First-principles data

Calculations on Ta2AsP in P-6m2 (+2% uniaxial strain parallel to [11-20]) with PBE yield a calculated Eg of 0.0 eV. With PBE, we obtain for NbCuCo2 in P4/mmm a lowest zone-center optical phonon frequency (negative if imaginary) of 155.9 cm⁻¹. With PBE, we obtain for In2GaAl3P2N4 in P1 ((001)-plane biaxial strain: +3.6%) a calculated Eg of 0.9 eV. Experimentally, unstrained BaFI (P4/nmm) has a volume of 28.74 Å³/atom (diffraction). Calculations on matlockite-type BaFI (-2.25% uniaxial strain parallel to [110]) with PBEsol (remark: doubtful: it relaxed to a cell whose proportions differ from the given one's by over 8%) yield a cell volume per atom of 28 Å³ per atom. Calculations on Al4Te2SeS in P3m1 with PBE+D3(BJ) yield a mass density of 3.701 g cm⁻³, a mean nearest-neighbour distance of 2.517 Å, a cell parameter a of 3.857 Å, a cell length c of 16.52 Å and a mean Al-site bond distance (CN = 4) of 2.541 Å. Calculations on Nb4Te3 in R-3m with optB88-vdW yield a cell volume per atom of 22 Å³ per atom. Calculations on MgCdCo4O6 in P3m1 with CHGNet 0.3.0 (machine-learned potential) yield a bulk modulus B of 96 GPa. With r2SCAN, we obtain for TiTaVSi6 in P2 a cell parameter a of 4.663 Å, a cell parameter along the b axis of 6.478 Å, a cell length c of 4.688 Å, a mass density of 6.050 g cm⁻³, a mean nearest-neighbour distance of 2.514 Å and a conventional unit cell angle β of 119.7 degrees.